First-principles data

Formula	Space group	Functional	Remark	Highest zone-center phonon frequency [cm⁻¹]	experiment
triclinic Nb(AsF₆)F₄	P1̄, no. 2	r2SCAN+rVV10	without LO-TO splitting	789	-
monoclinic phosphorus	Pm, no. 6	r2SCAN+rVV10	without LO-TO splitting	469	P (orthorhombic A17 black phosphorus, Cmce): highest zone-centre phonon = 467 cm⁻¹ (Raman)
triclinic C₆H₁₂MgO₁₄P₂	P1̄, no. 2	r2SCAN+rVV10	without LO-TO splitting	3663	-
Sc2Se2S	Immm	r²SCAN	without LO-TO splitting	295	-
monoclinic Cu₃P₁₁	Cm, no. 8	r²SCAN	without LO-TO splitting	498	-
BaCuF6	R-3m	r²SCAN	has imaginary modes; without LO-TO splitting	601	-
monoclinic Sr₆CoRu₂O₁₂	C2/m, no. 12	r2SCAN+U	without LO-TO splitting	773	-
hexagonal EuGaSn	P6₃/mmc, no. 194	r²SCAN	without LO-TO splitting	198	-
monoclinic CuV(PO₄)₂	P2₁/m, no. 11	r²SCAN	without LO-TO splitting	1212	-
monoclinic yttrium oxyfluoride	P2₁/c, no. 14	r²SCAN	without LO-TO splitting	611	-
monoclinic CuIrS₂	P2₁/m, no. 11	r²SCAN	has imaginary modes; without LO-TO splitting	443	-
Na3Fe2S4	Pnma	r²SCAN	without LO-TO splitting	382	-
hexagonal Mg₈ZnN₆	P6₃/mcm, no. 193	r²SCAN	has imaginary modes; without LO-TO splitting	670	-
tetragonal AgMn₂GeTe₄	I4̄2m, no. 121	r2SCAN+rVV10	without LO-TO splitting	194	-
FeCl2·2H2O	C2/m	r2SCAN+U+rVV10	has imaginary modes; without LO-TO splitting	3554	-
orthorhombic Fe₂Mo₃O₈	Cmc2₁, no. 36	r2SCAN+U	has imaginary modes; without LO-TO splitting	823	Fe2Mo3O8 (P63mc): highest zone-centre phonon = 782 cm⁻¹ (5 K, infrared reflectivity)